At the DFT-HSE06 level, InGa3Sb2 (P-3m1) shows a DOS near E_F (about ±0.4 eV) of 0.358 states/eV per atom and a maximum phonon frequency at Γ (simulation cell) of 124.7 1/cm.
According to DFT-r2SCAN, ordered Sr0.5Ca0.5Al2O4 (F-43m) (remark: without LO-TO splitting) has a maximum zone-center phonon frequency (no LO-TO splitting) of 810 1/cm.
At the DFT-r2SCAN level, LaCu2P2 (I4/mmm) shows an E_f of -0.84 eV/atom.
At the DFT (LDA) level, Ag3TiAl4 intermetallic (P4/mmm) shows a DOS near E_F (about ±0.2 eV) of 0.441 states/eV per atom.
At the HISS+SOC level, the scandium indium oxide Sc3InO (Pm-3m) shows a calculated band gap E_g of 0.00 eV.
At the DFT-PBEsol level, hexagonal Y2O3 (P-3m1) (uniaxial [1-100] strain of +2.25%) (remark: doubtful: two programs disagree under PBEsol) shows a κ_L (⊥ c, 300 K) of 5.240 W/(m·K). As measured, unstrained Y2O3 (Ia-3) has a thermal conductivity of 13 W/(m K) (ceramic, 298 K, laser flash).
According to DFT-r2SCAN, CaHe2HfF6 (Fm-3m) has a calculated band gap E_g of 8.51 eV.
At the evGW@r2SCAN level, beta-SeO2 (Pmc21) shows a calculated band gap E_g of 6.36 eV.
At the DFT-r2SCAN level, AgRbH2I4 (I222) shows an E_f of -0.62 eV/atom.
According to TASK, InMn2SbO6 (R3) (remark: not the ground state) has a calculated band gap E_g of 0.91 eV.
At the DFT-PBEsol level, CaAg3Ga intermetallic (I4mm) shows a min. optical phonon freq. at Γ (imag. as negative) of 85.73 1/cm.
At the QSGW level, MgSnF6 (P312) shows a calculated direct gap E_g,dir of 11.70 eV.
At the rVV10 level, the tantalum sulfide TaS2 (R-3m) (uniaxial [1-100] strain of -2.4%) shows a DOS near E_F (about ±0.2 eV) of 0.517 states/eV per atom, an average electron speed at the Fermi level of 5.123 10⁵ m/s, a total energy per atom referenced to zero strain of 5.465 meV/atom and an applied uniaxial stress (σ > 0 for tension) of -3.651 GPa.
At the DFT-r2SCAN level, InSbS4 (C2/m) shows a directionally averaged hole effective mass (harmonic mean) of 0.820 mₑ, a modulus of rigidity (Hill average) of 16.10 GPa, a Young's modulus (Voigt–Reuss–Hill average) of 39.78 GPa, a ν_H of 0.235 and a longitudinal sound velocity v_l (polycrystalline) of 3.341 km s⁻¹.
According to DFT-HSE06, the mercury silver iodide HgAg2I4 (I-42m) has a ρ_calc of 5.481 g/cc, an average nearest-neighbor distance of 2.842 Å, an a of 6.600 Å, a length of lattice vector c of 12.85 Å and a mean Hg-site bond distance (CN = 4) of 2.834 Å. In the lab, HgAg2I4 (α (tetragonal)) shows a density of 6.02 g/cm³.
According to r2SCAN+D3(BJ)-ATM, MgAl2O4 (Cmcm) (+1.5% uniaxial strain along [100]) has an orientationally averaged electronic relative permittivity ε_r,∞ of 3.102 and a direction-averaged n(0) of 1.761. When unstrained MgAl2O4 (Fd-3m) is measured, the electronic permittivity is 3 (from n squared) and the refractive index is 1.72 (mean index).
At the PET-OMat-S (machine-learned potential) level, RhPt2Sn intermetallic (P4/mmm) (uniaxial [110] strain of +1.2%) (remark: without LO-TO splitting) shows a maximum zone-center phonon frequency (no LO-TO splitting) of 184 1/cm.
According to r2SCAN+SOC, Hf2ZrGa3Al6 (Fmmm) (+1.6% biaxial strain in the (001) plane) has a DOS near E_F (about ±0.4 eV) of 0.286 states/eV per atom, a total energy per atom referenced to zero strain of 7.871 meV/atom and a ⟨σ_∥⟩ (tension positive) of 4.413 GPa.
At the DFT (LDA) level, CoCu2Ba2O2S2 (I4/mmm) (under 6 GPa pressure) shows a DOS near E_F (about ±0.2 eV) of 0.399 states/eV per atom, a spin polarization P close to the Fermi level of -50.65 % and a largest local magnetic moment (spin contribution) of 1.456 μB. Experimentally, CoCu2Ba2O2S2 (I4/mmm) at ambient pressure has an ordered moment of 4.45 μB (for Co, powder neutron diffraction).
At the v2-sregTM level, Sr2NBr (R3m) (remark: doubtful) shows a directionally averaged hole effective mass (harmonic mean) of 3.572 mₑ.
According to DFT-r2SCAN, the hafnium zirconium carbide HfZr2C2 (R-3m) has a ρ_calc of 8.292 g/cc, an average nearest-neighbor distance of 2.285 Å, an a of 3.319 Å, a length of lattice vector c of 24.25 Å and a mean Zr-site bond distance (CN = 3) of 2.268 Å.
According to TM, ordered In0.8Ga0.2P0.4Sb0.6 (R3m) (biaxially strained by +2% in the (0001) plane) has a volume per atom of 30.2 Å³/atom.
According to DFT (LDA), Cu3CeBi2 intermetallic (P-3m1) has a DOS near E_F (about ±0.2 eV) of 1.604 states/eV per atom, a spin polarization P close to the Fermi level of 86.72 % and a largest local magnetic moment (spin contribution) of 0.808 μB.
At the HISS level, the hafnium niobium ruthenium nitride HfNbRuN3 (P312) shows a DOS near E_F (about ±0.4 eV) of 0.369 states/eV per atom.
According to DFT-HSE06, Pb5Si2C (Cmm2) has a DOS near E_F (about ±0.2 eV) of 0.383 states/eV per atom.
At the MACE-MPA-0 (machine-learned potential) level, ordered AlTlS0.5Se1.5 (P3m1) (remark: without LO-TO splitting) shows a maximum zone-center phonon frequency (no LO-TO splitting) of 334 1/cm.
At the DFT-PBEsol level, AcSr2NaTe2Se2 (P2/m) (remark: without LO-TO splitting) shows a maximum zone-center phonon frequency (no LO-TO splitting) of 176 1/cm.
According to PET-OMAD-S (machine-learned potential), ordered Rb0.25K0.25Na0.5Mg0.25Zn0.75P (Cm) has a volume per atom of 22.0 Å³/atom.
According to rVV10, GeO (Pca21) has an E_f of -1.33 eV/atom. Measurements on GeO (phase not stated) find a formation enthalpy of -261.9 kJ/mol, or -1.357 eV/atom (298.15 K, brown form).
At the MS2 level, ScGeSbSe4 (R3m) (remark: doubtful: it includes the strain energy of another functional's geometry) shows an E_f of -0.74 eV/atom.
According to PBEsol+DMFT, YNi2Al3 intermetallic (P6/mmm) has a largest persistent d-electron local moment in the paramagnet of 0.047 μB, an instantaneous d-shell moment (maximum over sites) of 0.971 μB and a quasiparticle mass enhancement of 1.136.
At the DFT-r2SCAN level, La6SbPSe4 (C2/m) (keeping the La6AsPSe4 lattice) shows an average nearest-neighbor distance of 3.020 Å and a mean Sb-site bond distance (CN = 6) of 3.129 Å.